Calculated properties

| crystal | space group | case | functional | computed bandgap [eV] | experiment |
|---|---|---|---|---|---|
| trigonal WReS₃Se | P3m1, no. 156 | - | LDA | 0.0 | - |
| orthorhombic TlLiNa₂I₄ | Cmmm, no. 65 | -0.5% biaxial strain in the (010) plane | RS-DDH | 4.2 | - |
| rutile tin dioxide | P4₂/mnm, no. 136 | - | OFR2 | 1.0 | band gap 3.6 eV (tetragonal) |
| rhombohedral Al₂GaB₂As₅ | R3m, no. 160 | - | r²SCAN | 0.5 | - |
| trigonal Zn₃SSe₂ | P3m1, no. 156 | - | WC | 1.2 | - |
| tetragonal Al₅Ir₄Ti | P4/mmm, no. 123 | - | r²SCAN | 0.0 | - |
| orthorhombic Ga₃InN₄ | Pmm2, no. 25 | - | HSEsol | 2.0 | In0.25Ga0.75N (alloy, wurtzite, P63mc): band gap 2.71 eV (film, spectroscopic ellipsometry) |
| trigonal AlScN₂ | P3m1, no. 156 | +1% biaxial strain in the (11-20) plane | RS-DDH | 4.5 | - |